Computed values

compound	symmetry	method	volume [Å³/atom]	measured
cubic Tm₂S₃	Ia3̄	LDA	22.9	volume 24.35 Å³/atom (diffraction)
cyanospinel K₂Zn(CN)₄	-	B3LYP	23.4	volume 22.41 Å³/atom (diffraction)
covellite CuS	-	vdW-DF2	19.1	volume 17.01 Å³/atom (diffraction)
orthorhombic AlOCl	Pmmn	PET-MAD (a learned potential that was trained on r2SCAN), at its own relaxed structure and not DFT's	15.2	volume 16.71 Å³/atom (diffraction)
cubic Laves phase TaCo₂	-	rev-vdW-DF2	12.4	volume 12.59 Å³/atom (diffraction)
CsCl-type CsI	Pm3̄m	HSEsol	46.7	volume 47.62 Å³/atom (diffraction)
orthorhombic CaZrO₃	-	rev-vdW-DF2	12.9	volume 12.87 Å³/atom (diffraction)
Rh2S3	Pbcn	PBE0	15.5	volume 15.54 Å³/atom (diffraction)